Computed values

formula & symmetry & case & theory & RPBE band gap [eV] & experiment \\
\hline
Ti6N5 & C2/m & compare: elements & RPBE & 0.00 & - \\
phoenicochroite (CrPb$_2$O$_5$) & - & compare: mixture & RPBE & 2.18 & CrPb2O5 (C2/m): band gap = 2.4 eV (film, spectral photoconductivity) \\
ScGe$_2$ & Cmcm, #63 & compare: mixture & RPBE & 0.00 & band gap = 0 eV (a metal, no gap) \\